Calculated properties

Within r2SCAN, Si3Sn2C (space group P321) is found to have an energy of formation of 0.23 eV per atom.
Within PBE, CsCNS (space group Pnma) is found to have a volume of 28.6 Å³ per atom. In experiments on it, the volume is 26.31 Å³/atom (diffraction).
Within LDA, the (100) surface of Ni2TlS2 (space group I4/mmm) (5.6 Å film) is found to have a surface energy of 0.73 J/m².
A neutral S interstitial in GdS (space group Fm-3m) (32-atom cell) was studied in PBEsol (remark: not the ground state), where its density of states within about 0.4 eV of the Fermi level equals 0.782 states/eV per atom, its spin polarisation near the Fermi level equals -56.37 % and its largest spin moment on one atom equals 6.737 μB.
Within PBE, a neutral As vacancy defect (v_{As}) (site 3 of 5) in ordered Ga0.8Al0.2As (space group Cm) (30-atom simulation cell, with respect to the elemental phases) (remark: doubtful: it includes the strain energy of another functional's geometry) is found to have a defect formation energy of 3.08 eV.
Within PBE, the (001) surface of rock-salt YN (space group Fm-3m) (9.8 Å film) is found to have an electron affinity of 2.88 eV.
Within PET-MAD-S 1.6 (machine-learned potential), ordered Al0.5Ga0.5F3 (space group R-3) is found to have an energy of formation of -3.40 eV per atom.
Within PBEsol, a neutral vanadium vacancy defect (Va_{V}) in VAl (space group P-6m2) (periodic cell with 36 atoms) is found to have a mean outward shift of the defect site's first shell of neighbours of 0.046 Å and a largest shift of a host atom of 0.146 Å.
Within MACE-MPA-0+D3(BJ) (machine-learned potential), the (100) face of beta-lithium gallium oxide (8.1 Å thick film) is found to have a surface energy of 1.52 J/m².
The neutral C interstitial (C_{i}) in Mn5Si3-type pentatantalum trisilicide (32-atom supercell, Ta-rich conditions) was studied in r2SCAN, where its defect formation energy equals -3.08 eV.
Within PET-OMat-S (machine-learned potential), the (010) surface of YCoC2 (space group Amm2) (9.0 Å film) is found to have a surface energy of 2.28 J/m².
KMgP (space group P4/nmm) was studied in PBEsol, where its lattice constant a equals 4.420 Å and its lattice constant c equals 7.521 Å. When KMgP (P4/nmm) is measured, a = 4.446, c = 7.544 Å.